Benchmark for EuCuGa3 (I4mm)

Volume. Calculations give 18.74 Å³/atom with DFT-r2SCAN. Measurements give 19.39 Å³/atom (293 K, diffraction).